{"formula": "Pt2CuAl", "sg": "I-4m2", "xc": "SevenNet-l3i5 (machine-learned potential)", "formation energy [eV/atom]": -0.60}
{"formula": "PtS", "sg": "P4₂/mmc", "measured": "formation enthalpy -81.6 kJ/mol (cooperite)", "xc": "DFT-PBEsol", "formation energy [eV/atom]": -0.42}
{"formula": "GaCu₂", "sg": "I4/mmm", "xc": "DFT-PBEsol", "formation energy [eV/atom]": -0.09}
{"formula": "TiSiC2", "sg": "P-4m2", "xc": "DFT-PBEsol", "formation energy [eV/atom]": -0.05}
{"formula": "L12 Pt₃Cd", "xc": "PET-OMat-S (machine-learned potential)", "formation energy [eV/atom]": -0.18}
{"formula": "TaWMo₂", "sg": "P2/m", "xc": "MACE-MPA-0 (machine-learned potential)", "formation energy [eV/atom]": -0.09}
{"formula": "Ru2IrNi", "sg": "P-6m2", "xc": "DFT-PBEsol", "formation energy [eV/atom]": 0.08}
{"formula": "B2 TiRu", "sg": "Pm-3m", "measured": "formation enthalpy -154 kJ/mol (calorimetry)", "xc": "DFT (r2SCAN)", "formation energy [eV/atom]": -0.85}
{"formula": "CsO₃Br", "sg": "R3m", "measured": "formation enthalpy -376 kJ/mol (hexagonal)", "xc": "LAK", "remark": "doubtful: it includes the strain energy of another functional's geometry", "formation energy [eV/atom]": -0.83}
{"formula": "Ga4PAsSb2", "sg": "I-42m", "xc": "DFT (LDA)", "remark": "doubtful: it includes the strain energy of another functional's geometry", "formation energy [eV/atom]": -0.20}
{"formula": "HgZnS2", "sg": "P63mc", "xc": "PET-OMat-S (machine-learned potential)", "formation energy [eV/atom]": -0.44}
{"formula": "Y₂MgB₆", "sg": "R-3m", "xc": "MS2", "remark": "doubtful: it includes the strain energy of another functional's geometry", "formation energy [eV/atom]": -0.42}
{"formula": "Ir3Si", "sg": "Pm-3m", "measured": "Ir3Si (I4/mcm): formation enthalpy -36.7 kcal/mol, or -0.398 eV/atom (298 K)", "xc": "DFT-PBEsol", "formation energy [eV/atom]": -0.18}
{"formula": "LuAsO₃", "sg": "R-3c", "xc": "DFT (r2SCAN)", "formation energy [eV/atom]": -2.15}
{"formula": "VTiNbN₃", "sg": "I4mm", "xc": "MACE-MPA-0 (machine-learned potential)", "formation energy [eV/atom]": -1.27}
{"formula": "LaAlSi", "sg": "P-6m2", "xc": "DFT-PBEsol", "formation energy [eV/atom]": -0.69}
{"formula": "CdZn₂S₃", "sg": "I-4m2", "xc": "DFT-PBEsol", "formation energy [eV/atom]": -0.74}
{"formula": "ordered Sc₀.₅Ga₀.₅N", "sg": "R-3m", "xc": "DFT-PBEsol", "formation energy [eV/atom]": -1.10}
{"formula": "ordered Ga₀.₅In₀.₅P", "sg": "P-4m2", "xc": "DFT-PBEsol", "formation energy [eV/atom]": -0.28}
{"formula": "Ru₃Cu", "sg": "P-6m2", "xc": "DFT-PBEsol", "formation energy [eV/atom]": 0.12}
{"formula": "ordered Cd₀.₅Mg₀.₅S", "sg": "R3m", "xc": "DFT (r2SCAN)", "remark": "doubtful: it includes the strain energy of another functional's geometry", "formation energy [eV/atom]": -1.22}
{"formula": "ScNi₂Si₂", "sg": "I4/mmm", "xc": "DFT-PBEsol", "formation energy [eV/atom]": -0.86}
{"formula": "HfPd2Si2", "sg": "I4/mmm", "xc": "DFT (LDA)", "formation energy [eV/atom]": -0.77}
{"formula": "Ni₃C", "sg": "P6₃22", "measured": "Ni3C (R-3c): formation enthalpy 38.49 kJ/mol, or 0.09974 eV/atom (298 K)", "xc": "DFT (r2SCAN)", "formation energy [eV/atom]": 0.05}
{"formula": "B₂NP", "sg": "P-4m2", "xc": "DFT (LDA)", "formation energy [eV/atom]": -0.62}
{"formula": "BAlN₂", "sg": "P-4m2", "xc": "PET-OMAD-S (machine-learned potential)", "formation energy [eV/atom]": -1.09}
{"formula": "rutile RhO₂", "measured": "formation enthalpy -244.9 kJ/mol (powder, 298.15 K, solid-state EMF cell)", "xc": "DFT (LDA)", "formation energy [eV/atom]": -1.17}
{"formula": "Ca₂ZnP₂", "sg": "I4/mmm", "xc": "PET-OMat-S (machine-learned potential)", "formation energy [eV/atom]": -0.87}
{"formula": "TiNb₂CN₂", "sg": "P-6m2", "xc": "SevenNet-0 (machine-learned potential)", "formation energy [eV/atom]": -0.87}
{"formula": "SrGaSnH", "sg": "P3m1", "xc": "MACE-MPA-0 (machine-learned potential)", "formation energy [eV/atom]": -0.49}
{"formula": "ScInAlN₃", "sg": "P3m1", "xc": "DFT (LDA)", "formation energy [eV/atom]": -1.22}
{"formula": "Os₂Al₃", "sg": "I4/mmm", "xc": "PET-MAD-S 1.6 (machine-learned potential)", "formation energy [eV/atom]": -0.56}